Calculated properties

At the B3LYP level, cubic Laves phase YRh₂ shows a ΔHf of -0.95 eV per atom. Measurements on YRh2 (Fd-3m) find a formation enthalpy of -196.2 kJ/mol, or -0.6778 eV/atom (powder, direct synthesis calorimetry at 1473 K).
At the DFT-HSE06 level, chalcopyrite copper aluminum disulfide shows a ΔHf of -0.99 eV per atom.
According to BLYP, cubic scandia has a ΔHf of -3.71 eV per atom. In experiments on it, the formation enthalpy is -1908 kJ/mol (298 K, Kubaschewski thermochemical tables).
At the DFT-HSE06 level, MnPt (platinum manganese) (#123) shows a ΔHf of -0.86 eV per atom.
At the DFT-r2SCAN level, orthorhombic platinum monogermanide shows a ΔHf of -0.47 eV per atom. Experiment gives it a formation enthalpy of -91 kJ/mol (by direct synthesis calorimetry).
According to HSEsol, RuGa₂ (#70) has a ΔHf of -0.58 eV per atom. Measurements on RuGa2 (Fddd) find a formation enthalpy of -123 kJ/mol (give or take 0.017, by direct synthesis calorimetry).
At the r²SCAN+rVV10 level, Ni₃V₂O₈ (nickel orthovanadate) (#64) shows a ΔHf of -2.01 eV per atom.
According to r²SCAN+rVV10, LiTi₂O₄ spinel has a ΔHf of -3.14 eV per atom.
At the r²SCAN+D4 level, cooperite (platinum(II) sulfide) shows a ΔHf of -0.55 eV per atom. Measurements on it find a formation enthalpy of -20.18 kcal/mol (298 K).
According to DFT-PBEsol, AsSeI (#14) has a ΔHf of -0.19 eV per atom.
At the PET-OMat (a learned potential that was trained on PBE), at its own relaxed structure and not DFT's level, HoAu₃ (#59) shows a ΔHf of -0.74 eV per atom.
According to AM05, Cs₂TeI₆ (cesium tellurium iodide) (#225) has a ΔHf of -0.81 eV per atom.